CdHgI₂ (R3m) was studied in r2SCAN+rVV10 shifted to the HSE06 gap, where its static refractive index n(0) equals 2.35, its high-frequency dielectric constant equals 5.53, its 589 nm refractive index equals 2.54, its double refraction at long wavelengths equals 0.079, its optical birefringence at 589 nm equals 0.152 and its absorption threshold for vertical transitions at α = 1 μm⁻¹ equals 2.66 eV.
Ca₂EuF₈Na (I4/mmm) was studied in r2SCAN shifted to the HSE06 gap, where its static refractive index n(0) equals 1.43, its high-frequency dielectric constant equals 2.05, its 589 nm refractive index equals 1.44, its double refraction at long wavelengths equals 0.005, its optical birefringence at 589 nm equals 0.005 and its Abbe number equals 120.
CaGeLi₂O₄ (I4̄2m) was studied in r2SCAN shifted to the HSE06 gap, where its static refractive index n(0) equals 1.74, its high-frequency dielectric constant equals 3.02, its 589 nm refractive index equals 1.76, its double refraction at long wavelengths equals 0.012, its optical birefringence at 589 nm equals 0.014 and its Abbe number equals 53.
Within r2SCAN shifted to the HSE06 gap, Ba₃O₁₂Sb₂SrY₂ (R3) is found to have a static refractive index n(0) of 1.92, a high-frequency dielectric constant of 3.67, a 589 nm refractive index of 1.95, a double refraction at long wavelengths of 0.008, an optical birefringence at 589 nm of 0.009 and an Abbe number of 47.
Within r2SCAN+U shifted to the HSE06 gap, BiFeO₃ (C2/c) is found to have a static refractive index n(0) of 2.47, a high-frequency dielectric constant of 6.08, a 589 nm refractive index of 2.60, a double refraction at long wavelengths of 0.071, an optical birefringence at 589 nm of 0.089 and an Abbe number of 14. In experiments on BiFeO3 (R3c), the refractive index is 2.6 (film, at 635 nm, approximate, on quartz, grown at 700 °C, transmission). In experiments on BiFeO3 (R3c), the size of the birefringence is 0.34 (at 550 nm, optically negative, 297 K, retardation measured on an oblique cut).
Within r2SCAN+rVV10 shifted to the HSE06 gap, Cl₈K₃Na₃Sc (R3̄m) is found to have a static refractive index n(0) of 1.60, a high-frequency dielectric constant of 2.56, a 589 nm refractive index of 1.64, a double refraction at long wavelengths of 0.029, an optical birefringence at 589 nm of 0.049 and an absorption threshold for vertical transitions at α = 1 μm⁻¹ of 1.76 eV.
Within r2SCAN+rVV10 shifted to the HSE06 gap, AgCsSe₃U (Cmcm) is found to have a static refractive index n(0) of 2.38, a high-frequency dielectric constant of 5.65, a 589 nm refractive index of 2.61, a double refraction at long wavelengths of 0.251, an optical birefringence at 589 nm of 0.453 and an absorption threshold for vertical transitions at α = 1 μm⁻¹ of 2.21 eV.
BiBr₆KRb₂ (P2₁/c) was studied in r2SCAN+rVV10 shifted to the HSE06 gap, where its static refractive index n(0) equals 1.87, its high-frequency dielectric constant equals 3.48, its 589 nm refractive index equals 1.93, its double refraction at long wavelengths equals 0.012, its optical birefringence at 589 nm equals 0.013 and its Abbe number equals 18.
O₅PV (P4₂/mbc) was studied in r2SCAN shifted to the HSE06 gap, where its static refractive index n(0) equals 1.94, its high-frequency dielectric constant equals 3.76, its 589 nm refractive index equals 2.01, its double refraction at long wavelengths equals 0.003, its optical birefringence at 589 nm equals 0.026 and its Abbe number equals 16.
GeO₈SrV₂ (P3̄) was studied in r2SCAN shifted to the HSE06 gap, where its static refractive index n(0) equals 1.96, its high-frequency dielectric constant equals 3.86, its 589 nm refractive index equals 2.01, its double refraction at long wavelengths equals 0.054, its optical birefringence at 589 nm equals 0.056 and its Abbe number equals 27.
As₃Ba₃Sr₂ (P6₃/mcm) was studied in r2SCAN+rVV10 shifted to the HSE06 gap, where its static refractive index n(0) equals 3.09, its high-frequency dielectric constant equals 9.52, its 589 nm refractive index equals 3.79, its double refraction at long wavelengths equals 0.113, its optical birefringence at 589 nm equals 0.145 and its absorption threshold for vertical transitions at α = 1 μm⁻¹ equals 1.06 eV.
GdLaO₈V₂ (I4̄m2) was studied in r2SCAN shifted to the HSE06 gap, where its static refractive index n(0) equals 2.03, its high-frequency dielectric constant equals 4.10, its 589 nm refractive index equals 2.08, its double refraction at long wavelengths equals 0.161, its optical birefringence at 589 nm equals 0.175 and its Abbe number equals 28.
Cl₆CsCuNi (C2) was studied in r2SCAN+U+rVV10 shifted to the HSE06 gap, where its static refractive index n(0) equals 2.30, its high-frequency dielectric constant equals 5.28, its 589 nm refractive index equals 1.33, its double refraction at long wavelengths equals 0.936, its optical birefringence at 589 nm equals 0.979 and its absorption threshold for vertical transitions at α = 1 μm⁻¹ equals 1.11 eV.
Within r2SCAN+U+rVV10 shifted to the HSE06 gap, FeI₆Mg₂ (C2/m) is found to have a static refractive index n(0) of 2.09, a high-frequency dielectric constant of 4.39, a 589 nm refractive index of 2.17, a double refraction at long wavelengths of 0.059, an optical birefringence at 589 nm of 0.073 and an Abbe number of 20.
InS (C2/m) was studied in r2SCAN+rVV10 shifted to the HSE06 gap, where its static refractive index n(0) equals 2.87, its high-frequency dielectric constant equals 8.27, its 589 nm refractive index equals 3.29, its double refraction at long wavelengths equals 0.380, its optical birefringence at 589 nm equals 0.718 and its absorption threshold for vertical transitions at α = 1 μm⁻¹ equals 2.29 eV.
Within r2SCAN+U+rVV10 shifted to the HSE06 gap, FeO₈S₂ (C2/m) is found to have a static refractive index n(0) of 2.05, a high-frequency dielectric constant of 4.20, a 589 nm refractive index of 2.60, a double refraction at long wavelengths of 0.753, an optical birefringence at 589 nm of 1.740 and an absorption threshold for vertical transitions at α = 1 μm⁻¹ of 1.89 eV.